Computed values

Compound	Space group	System	Method	Remark	Result	lab value
GaScY	P4/nmm, #129	-	SCAN	-	E_form -0.55 eV per atom	-
SrAs₂O₆	C2/m, #12	on the lattice of SrV2O6	DFT-r2SCAN	without LO-TO splitting	maximum zone-center phonon frequency (no LO-TO splitting) 798 1/cm	-
AlSc₄N₅	I4/m, #87	-	DFT-r2SCAN	-	hole effective mass (harmonic mean over directions) 0.388 m_e	-
CdI2-type nickel(IV) oxide	-	+1.5% shear strain between [11-20] and [0001]	HSE06+D3	without LO-TO splitting	maximum zone-center phonon frequency (no LO-TO splitting) 710 1/cm	-
CuScS2	I-42d	-	DFT-r2SCAN	-	mean atomic volume 20.9 A^3/atom	CuScS2 (P3m1): volume = 18.40 Å³/atom (diffraction)
anti-CdI2-type Ti2O	P-3m1	+4.5% shear strain between [11-20] and [1-100]	BEEF-vdW	-	electronic density of states near the Fermi level (within about 0.2 eV) 0.358 states/eV per atom; average Fermi velocity 3.662 10⁵ m/s; energy difference ΔE with respect to the unstrained lattice 8.961 meV per atom; τ_shear 5.161 GPa	-
SnHgPb₂Se₄	P2/m, #10	-	DFT-r2SCAN	-	mean atomic volume 27.4 A^3/atom	-
Fe₂Pt₅Ni	I4/mmm, #139	-	BEEF-vdW	-	net magnetic moment μ 1.15 Bohr magnetons per atom	-